First-principles data

At the HSEsol level, α-lithium iridate shows an Ir spin magnetic moment ms of 0.57 μ_B. Experiment gives Li2IrO3 (C2/m) an ordered moment of 0.4 μB (for Ir, 5.9 K, neutron powder diffraction).